DFT results

compound, space group, measured, functional, remark, result
intermetallic BaSn, Pm-3m, -, PBE, -, formation energy -0.54 eV atom⁻¹
potassium molybdenum rhenium arsenide (K2MoRe2As3), Amm2, -, PBE, -, mean atomic volume 24.9 Å^3/atom
chalcopyrite Ga2SbAs, -, -, r2SCAN+rVV10, -, net magnetization 0.00 μ_B/atom
Ba2NH, R-3m, -, "G0W0@r2SCAN, before the exciton", -, computed G₀W₀ quasiparticle gap (excitonic effects neglected) 2.05 eV
LiAl(OH)4, P21, -, r2SCAN+rVV10, -, theoretical density 2.46 g/cm3; formation energy ΔE_cp relative to the most competing phases 25 meV/atom; E_coh 4.44 eV atom⁻¹
NaTlSeS2, Cmc21, -, HSE06, -, computed bandgap energy 1.22 eV
lead iron oxide (PbFeO4), P2/c, -, r2SCAN+U, -, maximum magnetic moment on an individual atom 3.34 μ_B; μ_0M_s 0.00 T; FM stabilisation energy against the most favourable competing order -24 meV per magnetic atom
CsLa2Cl5, I4/mcm, -, HSE06+D3, -, formation energy -2.38 eV atom⁻¹
C4H2S4, P1, -, rev-vdW-DF2, -, mean atomic volume 15.9 Å^3/atom
intermetallic MnAu4, I4/m, -, PBE, -, formation energy -0.07 eV atom⁻¹
lithium magnesium fluoride (Li2MgF4), P4122, -, HSE06, -, computed direct gap E_g^dir 10.21 eV
intermetallic Sm3Hg5, Cmcm, -, r2SCAN, -, mean atomic volume 25.5 Å^3/atom
CrPS, P213, -, PBE, -, theoretical density 3.92 g/cm3; formation energy ΔE_cp relative to the most competing phases 133 meV/atom; E_coh 3.99 eV atom⁻¹
TlSbO3, I213, -, r2SCAN+rVV10, -, formation energy -1.33 eV atom⁻¹
KPF6, R-3, -, r2SCAN, -, shear modulus G 11 GPa; Young's modulus 29 GPa
intermetallic EuIrCu, Imma, -, PBEsol, -, PBEsol energy gap between non-f states at the valency found in the Hubbard-I limit 0.0 eV
potassium bismuth fluoride (KBiF6), P312, -, "a learned potential, harmonic, on a structure that the potential relaxed and DFT didn't", -, "lowest zone-center optical phonon frequency (MLIP, imaginary shown as negative) 37 1/cm; ω_max(Γ) (MLIP, no LO-TO splitting) 602 1/cm; lowest vibrational wavenumber among modes that double the unit cell (machine-learned force field, negative when imaginary) -4 1/cm; maximum phonon frequency (machine-learning potential) 631 1/cm"
intermetallic Ti5Bi3, P63/mcm, -, PBEsol, the magnetic order is undecided, net magnetization 0.14 μ_B/atom
indium aluminum sulfide (InAlS2), I4/mcm, -, r2SCAN+rVV10, -, ΔE_rxn for S(s) loss 1.77 eV per S atom; mass of sulfur liberated in step 1 relative to initial sample mass 7.8 %
sodium magnesium gallium fluoride (Na2MgGaF7), Imma, -, r2SCAN, -, net magnetization 0.00 μ_B/atom
K6Si2OS6, P21/c, -, r2SCAN+rVV10, -, shear modulus G 15 GPa; Young's modulus 38 GPa
NiBe, Fd-3m, NiBe (Pm-3m): Young's modulus 186 GPa, r2SCAN, -, shear modulus G 43.4 GPa; Young's modulus 121 GPa
LiGaSi2N4, Pmn21, -, the Bethe-Salpeter equation (on r2SCAN's bands), -, E_b^BSE (lowest singlet exciton) 0.280 eV; energy of the first bright exciton relative to the lowest singlet exciton 196 meV
potassium manganese fluoride (KMnF4), C2/m, "KMnF4 (phase not stated): ordered moment 3.06 μB (for Mn, 1.6 K, neutron powder diffraction)", r2SCAN+U+rVV10, the magnetic order is undecided, maximum magnetic moment on an individual atom 3.23 μ_B; μ_0M_s 0.53 T; FM stabilisation energy against the most favourable competing order 0.0 meV per magnetic atom
chromium vanadium oxide (Cr2VO6), Cm, -, r2SCAN+U, -, formation energy -2.24 eV atom⁻¹
NaLaLu2O5, Cm, -, r2SCAN+rVV10, -, theoretical density 7.31 g/cm3; formation energy ΔE_cp relative to the most competing phases 161 meV/atom; E_coh 6.56 eV atom⁻¹
lanthanum cobalt oxide (LaCoO3), R-3c, "density 7.3 g/cm³ (perovskite, from unit-cell volume)", r2SCAN+U, -, theoretical density 7.06 g/cm3
double perovskite Cs2NaYCl6, -, -, PBE, -, computed direct gap E_g^dir 5.10 eV
TeO2, Ama2, -, "derived from diffusion Monte Carlo on cohesion (with LDA's fixed nodes, against r2SCAN+rVV10)", -, reduction in cohesive energy by diffusion Monte Carlo 0.39 eV atom⁻¹
LiBC4N4, P-43m, -, r2SCAN, -, mean atomic volume 16.6 Å^3/atom
NiF2, P-3m1, -, r2SCAN+U+rVV10, the magnetic order is undecided, net magnetization 0.67 μ_B/atom
YBO3, P6322, -, r2SCAN, -, theoretical density 4.10 g/cm3; E_coh 7.10 eV atom⁻¹